DFT results

Formula  Symmetry  Case  Functional  Remark  Result  experiment
Al<sub>5</sub>As<sub>2</sub>P<sub>3</sub>  R3m, no. 160  -  r2SCAN meta-GGA  without LO-TO splitting  highest phonon wavenumber at q = 0 (without LO–TO splitting) 464 cm⁻¹  -
AuSnSr  P6<sub>3</sub>/mmc, no. 194  -  MACE-MPA-0 (machine-learned potential)  -  formation energy -0.71 eV atom⁻¹  -
BiBr<sub>3</sub>Cl<sub>3</sub>Li<sub>2</sub>Rb  P1, no. 1  -  r2SCAN meta-GGA  -  formation energy -1.66 eV atom⁻¹  -
Pb6CdS7  I4/mmm  -  r2SCAN+rVV10  -  directionally averaged hole effective mass (harmonic mean) 0.231 mₑ  -
Cu<sub>3</sub>S<sub>2</sub>TaTe<sub>2</sub>  Cmm2, no. 35  +3% strain along [010], no Poisson relaxation  HISS+SOC  -  calculated lowest direct bandgap 2.763 eV  -
Si<sub>4</sub>Ta<sub>3</sub>Ti<sub>3</sub>  Amm2, no. 38  -  PET-OMAD-S (machine-learned potential)  -  formation energy -0.80 eV atom⁻¹  -
HfTaCN  Pmma  on the lattice of HfZrCN  OFR2  -  calculated energy band gap 0.00 eV  -
AuCuLiPSe<sub>4</sub>  I-4, no. 82  +1% axial strain in the [001] direction  r2SCAN meta-GGA  -  energy relative to the unstrained structure 0.197 meV atom⁻¹; uniaxial normal stress (compression negative) 0.289 GPa  -
S<sub>2</sub>Se<sub>3</sub>TeZn<sub>6</sub>  P1, no. 1  -1.5% axial strain in the [001] direction  DFT (PBEsol)  without LO-TO splitting  highest phonon wavenumber at q = 0 (without LO–TO splitting) 313 cm⁻¹  -
r-BN  -  P = 4.5 GPa  HSE06+BSE  -  ground-state direct-exciton binding energy 0.728 eV; optical gap (lowest bright exciton) 5.330 eV; refractive index at 589 nm including excitonic effects 2.260  BN (hexagonal, P63/mmc) at ambient pressure: exciton binding energy = 130 meV; BN (zincblende, F-43m) at ambient pressure: refractive index = 2.117 (nominally at 540-590 nm)
LaPt<sub>2</sub>Si<sub>2</sub>  I4/mmm, no. 139  -  HSE06 hybrid DFT  -  volume 18.2 Å³/atom  -
TlAsF6  R-3  -1.5% biaxial strain in the (11-20) plane  r2SCANh  -  calculated energy band gap 6.11 eV  -
CsKSe  F-43m  -  MACE-MPA-0+D3(BJ) (machine-learned potential)  without LO-TO splitting  highest phonon wavenumber at q = 0 (without LO–TO splitting) 92 cm⁻¹  -
O<sub>2</sub>Sc<sub>2</sub>Si  I4/mmm, no. 139  -  r2SCAN meta-GGA  -  volume 15.7 Å³/atom  -
GeMgN<sub>2</sub>  R3m, no. 160  -  r2SCANh  -  calculated energy band gap 1.34 eV  GeMgN2 (Pna21): band gap = 4.28 eV (film, optical transmittance)
SrCrF6  P312  -  DFT (PBEsol)  without LO-TO splitting  highest phonon wavenumber at q = 0 (without LO–TO splitting) 613 cm⁻¹  -